Calculated properties

We ran PET-OMat-S (machine-learned potential) on Sn3Si5C4 [P3m1] and found that its mean atomic volume is 16.5 Å³/atom.

When Si3GeSn2 [Imm2] is calculated with PET-OMAD-S (machine-learned potential), the mean atomic volume is 24.9 Å³/atom.

We ran MACE-MPA-0 (machine-learned potential) on SnMg₂GeO₆ [No. 146] and found that its mean atomic volume is 10.9 Å³/atom.

When RhCo3Ni4Al8 [P4/mmm] (+2.4% uniaxial strain along [001]) is calculated with PET-OMAD-S (machine-learned potential), the mean atomic volume is 11.8 Å³/atom.

We ran DFT-PBEsol on Ni₂Pt [No. 71] and found that its mean atomic volume is 12.1 Å³/atom.

When wurtzite Si₀.₅Ge₀.₅ [No. 186] (under uniaxial strain of -3% in the [112̄0] direction) is calculated with vdW-DF-C09, the mean atomic volume is 21.4 Å³/atom.

When ordered Zr₀.₂₅Ti₀.₇₅Si [No. 47] is calculated with PET-MAD-S 1.6 (machine-learned potential), the mean atomic volume is 15.4 Å³/atom.

When ordered Mo₀.₇₅W₀.₂₅S₂ [No. 25] is calculated with GFN1-xTB (tight binding) (remark: doubtful: it relaxed to a cell whose proportions differ from the given one's by over 8%), the mean atomic volume is 17.6 Å³/atom.

We ran PET-OMAD-S (machine-learned potential) on AgNaTe [No. 129] and found that its mean atomic volume is 24.9 Å³/atom.

When ordered Sn₀.₅Ge₀.₅Te [No. 166] is calculated with PET-OMat-S (machine-learned potential), the mean atomic volume is 29.9 Å³/atom.

We ran PBE+D3(BJ) on hexagonal GaN and found that its mean atomic volume is 11.7 Å³/atom. In experiments on it, the volume is 11.52 Å³/atom (diffraction).

We ran DFT-PBEsol on ordered ZnSe₀.₂₅S₀.₇₅ [No. 215] and found that its mean atomic volume is 20.0 Å³/atom.

We ran r²SCAN+D3(BJ) on ordered In₀.₅Ga₀.₅Sb [No. 156] (P = 3 GPa) and found that its mean atomic volume is 29.6 Å³/atom.

We ran PBE+U on FeK₂S₂O₆ [No. 12] and found that its mean atomic volume is 14.6 Å³/atom.

When Zn₃Cd₂S₄Se [No. 160] is calculated with PET-MAD-S 1.6+D3(BJ) (machine-learned potential), the mean atomic volume is 22.1 Å³/atom.

We ran DFT-PBEsol on TiSnN₂ [No. 166] (P = 5 GPa) and found that its mean atomic volume is 11.7 Å³/atom.